First-principles data

Calculations on Sb3Se3O (P6_3/m) (on the lattice of Bi3Se3O) with r2SCAN (remark: doubtful) yield a density of states N(E) averaged over approximately E_F ± 0.4 eV of 0.257 states/eV per atom.
With revTPSS, we obtain for CsRbPb2Br6 (P4/mmm) (+2.4% shear strain between [110] and [001]) a computed band gap of 1.80 eV.
Calculations on WNi4Al (F-43m) with r2SCAN (remark: doubtful) yield a volume per atom of 11.8 Å³/atom.
Calculations on NdMgPO (R-3m) with PBEsol yield a formation energy from the elements of -1.98 eV/atom.
Calculations on FeCo2PtN (P4/mmm) (+1% biaxial strain in the (001) plane) with TPSS yield a density of states N(E) averaged over approximately E_F ± 0.2 eV of 0.656 states/eV per atom, a spin polarization around the Fermi energy of -67.04 % and a largest single-site spin moment (m_max) of 2.558 μB.
Calculations on Sc3IrZn2 (I4/mmm) (I4/mmm order with 67% unlike pairs) with SCAN (remark: doubtful: it includes the strain energy of another functional's geometry) yield a formation energy from the elements of -0.75 eV/atom.
With HSE06, we obtain for W2CoPtNi2 (P4mm) (remark: doubtful: it includes the strain energy of another functional's geometry) a formation energy from the elements of 0.08 eV/atom.
In experiments on unstrained InTaO4 (P2/c), the volume is 11.98 Å³/atom (diffraction). Calculations on wolframite InTaO4 (P2/c) (-1% biaxial strain in the (010) plane) with PBEsol yield a volume per atom of 12.0 Å³/atom.
Calculations on C7H7NO2Te4 (P2_1/c) with rVV10 yield an incompressibility of 16 GPa.
With r2SCAN, we obtain for Ru2Hf2C3 (C2/m) (+0.75% uniaxial strain along [001]) a density of states N(E) averaged over approximately E_F ± 0.2 eV of 0.501 states/eV per atom, a strain energy of 0.649 meV per atom and a uniaxial stress σ (positive in tension) of 2.164 GPa.
Experimentally, C4HClN2S2 (P21/c) has a volume of 16.40 Å³/atom (100 K, diffraction). With r2SCAN+D3(BJ), we obtain for C4HClN2S2 (P2_1/c) a volume per atom of 16.2 Å³/atom.
With TM, we obtain for MoMnFeZn (F-43m) a volume per atom of 12.3 Å³/atom.
With PBEsol, we obtain for MoRu2Al6 (Fmmm) (-1% biaxial strain in the (001) plane) a density of states N(E) averaged over approximately E_F ± 0.2 eV of 0.681 states/eV per atom, a strain energy of 2.821 meV per atom and a mean in-plane normal stress in the tension-positive convention of -3.236 GPa.
With r2SCAN, we obtain for Cr2Ir (Cmcm) an a-axis length of 2.669 angstrom, a lattice parameter b of 13.76 angstrom, a unit cell dimension c of 4.095 angstrom, a density of 13.08 g/cm3, a mean nearest-neighbor separation of 2.509 angstrom and a minimum first-shell distance around Cr of 2.471 angstrom.
When unstrained InSe (P-6m2) is measured, the band gap is 1.31 eV (4 K, near-band-edge photoluminescence peak). Calculations on ε-InSe (P-6m2) (+3.6% uniaxial strain along [11-20]) with mBEEF yield a computed direct band gap of 0.704 eV.
Calculations on CuAl2-type In2Cu with WC (remark: doubtful: it includes the strain energy of another functional's geometry) yield a formation energy from the elements of 0.01 eV/atom.